Simulation summary

Calculations on the (001) face of Zr-Rh-Ni compound Zr2RhNi6 [C2/m] (12.0 Å film) with LDA (remark: doubtful: it includes the strain energy of another functional's geometry) yield a specific surface energy of 2.8 J/m2.
With HSE06+D3, we obtain for a two-dimensional structure of InGaSTe [P-3m1] (3 layers) a cleaving energy of 0.2 J/m2.
With r2SCAN, we obtain for the (10-10) face of YTaN2 (yttrium tantalum nitride) [R-3m] (5.6 Å film) a work function of 3.6 eV.
With r2SCAN, we obtain for the (110) face of Ir-Rh-Ni-Al compound IrRhNi2Al4 [P4/mmm] (6.2 Å film) (remark: doubtful) a density of states N(E) averaged over approximately EF ± 0.2 eV of 0.469 states/eV per atom.
With PET-OMAD-S (machine-learned potential), we obtain for TlPS3 [Immm] a cell volume per atom of 24 A^3/atom. Measurements on it find a volume of 24.65 Å³/atom (diffraction).
Calculations on a neutral Zn-on-La antisite defect (ZnLa) (site 1 of 2) in La-Zn-Al compound LaZnAl [Imm2] (24-atom cell, from the pure elements) with PET-MAD-S 1.6 (machine-learned potential) yield an E_form of 2.1 eV.
With MACE-MPA-0 (machine-learned potential), we obtain for a neutral Bi-on-U antisite defect (BiU) in UBiTe (uranium bismuth telluride) [P4/nmm] (24-atom cell, from the pure elements) an E_form of 1.5 eV.
Calculations on Ga substituting for Zn in Nb6WZn [I4/mmm] (1 in 4) with r2SCAN yield an energy of substitution of -0.7 eV.